DFT results

Sc2ZnGeO6 (R3), +1.8% shear strain between [11-20] and [1-100] by DFT-LDA -> computed minimum vertical band gap 3.431 eV
Pd$_2$Ta$_3$ (I4/mmm), +2% biaxial strain in the (001) plane by GGA-PBEsol -> lowest zone-center optical phonon frequency (negative if imaginary) 97.84 1/cm
GeOTi$_2$ (R$\bar{3}$m) by GGA-PBEsol (remark: without LO-TO splitting) -> ω$_{max}$(Γ) 494 1/cm
LaHg3Al (I4mm) by MACE-MPA-0 (machine-learned potential) -> volume 24.7 Å³/atom
Na2PtSe2 (Cmc21), +2.4% uniaxial strain along [010] by GGA-PBEsol (remark: without LO-TO splitting) -> ω$_{max}$(Γ) 227 1/cm
SrCaAuP (F-43m) by N12-SX -> lowest zone-center optical phonon frequency (negative if imaginary) 83.12 1/cm
MgNiPtZn (F$\bar{4}$3m), on the lattice of MgIrPtZn by SCAN -> spin polarization ratio near the Fermi energy 19.01 %, maximum atom-resolved spin moment 0.458 Bohr magnetons
RhAl5 (P4/mmm) by r2SCAN+rVV10 -> volume 15.1 Å³/atom
GeSi$_3$Ti$_3$W (Pm) by GGA-PBEsol -> lowest zone-center optical phonon frequency (negative if imaginary) 107.5 1/cm, total EPC strength λ 0.418, mean free path l$_e$ of conduction electrons at 300 K 5.771 nm
Ba2HfZrN4 (I-4) by r²SCAN -> orientationally averaged electronic relative permittivity ε$_r$,∞ 6.047, long-wavelength index of refraction (isotropic average) 2.459, refractive index difference n$_e$ − n$_o$ -0.115
ordered Hg$_{0.2}$Zn$_{0.8}$S$_{0.2}$Te$_{0.8}$ (R3m) by r2SCAN50+SOC -> computed electronic band gap 2.67 eV
Cl$_2$LiO$_4$Sb$_3$ (Amm2), +3% biaxial strain in the (100) plane by HSE -> longest Li–neighbour distance in the first coordination sphere 2.075 angstrom, ε$_⊥$ (normal to the (100) plane) -0.344 %
Ca3W2O9 (R-3m) by GGA-PBEsol (remark: without LO-TO splitting) -> ω$_{max}$(Γ) 922 1/cm
AgSb$_2$ (P$\bar{3}$m1) by MS2 (remark: doubtful) -> avg. Fermi velocity v$_F$ 9.113 10⁵ m/s
C$_3$GeSi$_4$ (Pmm2), +1% biaxial strain in the (001) plane by PET-MAD-S 1.6 (machine-learned potential) (remark: without LO-TO splitting) -> ω$_{max}$(Γ) 771 1/cm
Mg$_2$O$_3$Zn (Cmcm) by HSE -> computed electronic band gap 4.14 eV
Br$_6$ClCs (R$\bar{3}$m) by PBEsol+D3(BJ) (remark: doubtful: it includes the strain energy of another functional's geometry) -> formation energy per atom -0.78 eV per atom
AgO$_2$Rb$_5$Te (P4/mmm) by MACE-MPA-0 (machine-learned potential) -> stiffness matrix element C44 5.76 GPa, largest normal-mode wavenumber at the simulation cell's Brillouin-zone center 504.2 1/cm, ν (Hill average) 0.307, longitudinal acoustic velocity (polycrystalline average) 2.928 km/s, S-wave velocity of the polycrystalline material 1.545 km/s, θ$_D$ from the mean sound velocity 157.5 K
K2BeGeTe4 (I-4), +1% biaxial strain in the (001) plane by rSCAN -> volume 34.0 Å³/atom
CdKNaS$_4$Sn (I$\bar{4}$) by r²SCAN -> low-frequency dielectric constant 8.9
I$_2$K$_2$LiORb (I4mm) by SCAN+rVV10 -> formation energy per atom -1.61 eV per atom
InPdZr$_2$ (P4/mmm) by N12 -> electronic DOS in a window of about ±0.2 eV centered on the Fermi energy 0.838 states/eV per atom, avg. Fermi velocity v$_F$ 3.604 10⁵ m/s
ordered Hf$_{0.75}$Zr$_{0.25}$GeSb (I4mm), at 2 GPa by HISS -> electronic DOS in a window of about ±0.4 eV centered on the Fermi energy 0.257 states/eV per atom
Rb2ThPbS4 (P2/m) by MACE-MPA-0+D3(BJ) (machine-learned potential) -> B$_0$ 35 GPa
Al$_2$CoIr (Fm$\bar{3}$m) by RPA@r2SCAN -> formation energy per atom -0.76 eV per atom
InS$_2$Y (R$\bar{3}$m) by HSE -> computed minimum vertical band gap 2.764 eV
pyrochlore O$_7$Sc$_2$Si$_2$ (Fd$\bar{3}$m), at 8 GPa by PET-OMAD-S+D3(BJ) (machine-learned potential) -> volume 8.7 Å³/atom; vs measured: O7Sc2Si2 (C2/m) at ambient pressure: volume = 11.47 Å³/atom (diffraction)
L12 Ir$_3$V, at 3 GPa by HSE -> electronic DOS in a window of about ±0.2 eV centered on the Fermi energy 0.343 states/eV per atom, avg. Fermi velocity v$_F$ 6.565 10⁵ m/s
ordered Mg$_{0.5}$Hg$_{0.5}$PbAs$_{1.5}$P$_{0.5}$ (P1) by GGA-PBEsol -> B$_0$ 49 GPa
CoH$_6$Pt (R$\bar{3}$) by HSE -> B$_0$ 49 GPa
As$_2$LaNiTi (I$\bar{4}$m2) by PET-OMat-S (machine-learned potential) -> B$_0$ 87 GPa
Ge2Nb2O7 (C2/m) by MACE-MPA-0 (machine-learned potential) (remark: without LO-TO splitting) -> ω$_{max}$(Γ) 715 1/cm